First-principles data

Task: estimate the r²SCAN result for AlAg2MgBa [F222, orthorhombic] (I-4m2 ordering).
Answer: mean atomic volume 25.0 Å³ per atom

Task: estimate the PET-OMAD-S (machine-learned potential) result for Zr5WZn2 [I4/mmm].
Answer: mean atomic volume 18.9 Å³ per atom

Task: estimate the PBEsol result for In4NP2Sb [P3m1, trigonal].
Answer: mean atomic volume 24.7 Å³ per atom

Task: estimate the r²SCAN+D3(BJ) result for XeF2 [I4/mmm, tetragonal] (under 8 GPa).
Answer: mean atomic volume 16.3 Å³ per atom

Task: estimate the PET-OMat-S (machine-learned potential) result for Al [Im-3m, cubic] (under 2.5 GPa).
Answer: mean atomic volume 16.5 Å³ per atom
Experimentally, Al (Fm-3m) at ambient pressure has a volume of 16.60 Å³/atom (diffraction).

Task: estimate the EAM (force field) result for D022 Al3Ta.
Answer: mean atomic volume 16.8 Å³ per atom
Experimentally, it has a volume of 15.75 Å³/atom (293 K, diffraction).

Q: What does SG4 give for InScTe2 [P-3m1, trigonal]?
A: The mean atomic volume is 29.2 Å³ per atom.

Task: estimate the SevenNet-0 (machine-learned potential) result for W2NbTa [Pmmm, orthorhombic] (+3% equibiaxial strain in (001)).
Answer: mean atomic volume 17.5 Å³ per atom

Task: estimate the r²SCAN result for Y5Si2O12 [C2/m, monoclinic].
Answer: mean atomic volume 12.2 Å³ per atom

Q: What does r²SCAN+rVV10 give for BiBa2I [R-3m, rhombohedral]?
A: The mean atomic volume is 46.1 Å³ per atom.

Task: estimate the PBEsol result for Mn2SiGe [P21, monoclinic] (-1.6% equibiaxial strain in (001)).
Answer: mean atomic volume 11.6 Å³ per atom

Q: What does PET-OMat-S (machine-learned potential) give for InAlRh2O8 [P-1, triclinic]?
A: The mean atomic volume is 11.0 Å³ per atom.

Task: estimate the r²SCAN+SOC result for SnAg7 [Fmmm, orthorhombic].
Answer: mean atomic volume 18.0 Å³ per atom

Q: What does HSE06 give for Al4CdSb4O [R3m, rhombohedral]?
A: The mean atomic volume is 26.8 Å³ per atom.

Q: What does SevenNet-0 (machine-learned potential) give for Au3Cu3Pt2 [Pm, monoclinic] (Pm ordered phase, 43% dissimilar pairs)?
A: The mean atomic volume is 15.5 Å³ per atom.

Q: What does PBEsol give for La6AsP4Bi [C2/m, monoclinic]?
A: The mean atomic volume is 28.3 Å³ per atom.

Task: estimate the r²SCAN result for Ru2Ca2O7 [Fd-3m, cubic].
Answer: mean atomic volume 12.0 Å³ per atom

Q: What does HSE06 give for Ni3Pt4Cu [P4/mmm] (at 5 GPa) (remark: doubtful)?
A: The mean atomic volume is 13.3 Å³ per atom.

Task: estimate the PBEsol result for CaCuOTe [P4/nmm].
Answer: mean atomic volume 22.1 Å³ per atom

Q: What does r²SCAN give for Cu3Sr2O5 [Cmmm, orthorhombic] (uniaxial strain ∥ [100]: -0.8%)?
A: The mean atomic volume is 13.1 Å³ per atom.

Q: What does PET-OMAD-S (machine-learned potential) give for Sc2Pd2Pb [P4/mbm] (+1.5% biaxial strain in the (110) plane)?
A: The mean atomic volume is 19.3 Å³ per atom.

Task: estimate the PBEsol result for InHg2CuS4 [Cm, monoclinic].
Answer: mean atomic volume 23.0 Å³ per atom

Task: estimate the r²SCAN result for InAuPdZr [F-43m, cubic].
Answer: mean atomic volume 18.6 Å³ per atom

Q: What does r²SCAN give for Zn2Ni4Sc3 [C2/m, monoclinic]?
A: The mean atomic volume is 14.6 Å³ per atom.

Task: estimate the SevenNet-l3i5 (machine-learned potential) result for BaFeGeO6 [P312].
Answer: mean atomic volume 14.3 Å³ per atom

Q: What does PET-MAD-S 1.6 (machine-learned potential) give for B3AlN2As2 [Pm, monoclinic]?
A: The mean atomic volume is 11.0 Å³ per atom.

Q: What does HSE06 give for cubic perovskite SrTaO3 [Pm-3m] (+1.5% biaxial strain in the (110) plane)?
A: The mean atomic volume is 13.2 Å³ per atom.

Q: What does WC give for BiHfSrNaO6 [F-43m, cubic]?
A: The mean atomic volume is 14.2 Å³ per atom.

Q: What does PBEsol give for InMnVBr6 [P312]?
A: The mean atomic volume is 29.1 Å³ per atom.

Task: estimate the GFN1-xTB (tight binding) result for Al2In3P3As2 [R3m, rhombohedral] (-3.6% equibiaxial strain in (0001)).
Answer: mean atomic volume 23.4 Å³ per atom

Task: estimate the HSE06+D3(BJ) result for NbWZr2S8 [P3m1] (at 1 GPa).
Answer: mean atomic volume 18.9 Å³ per atom

Task: estimate the PBEsol result for CuGd2O4 [I4/mmm, tetragonal] (under 4 GPa).
Answer: mean atomic volume 12.2 Å³ per atom
In experiments on CuGd2O4 (I4/mmm) at ambient pressure, the volume is 12.85 Å³/atom (diffraction).